Computed values

Measurements on SnSe (Fm-3m) find a volume of 27.27 Å³/atom (diffraction). According to TM, rocksalt SnSe [Fm-3m] has a volume of 26.4 Å^3/atom.
According to HSE, V4MoGe3 [I4/mcm] has a volume of 13.8 Å^3/atom.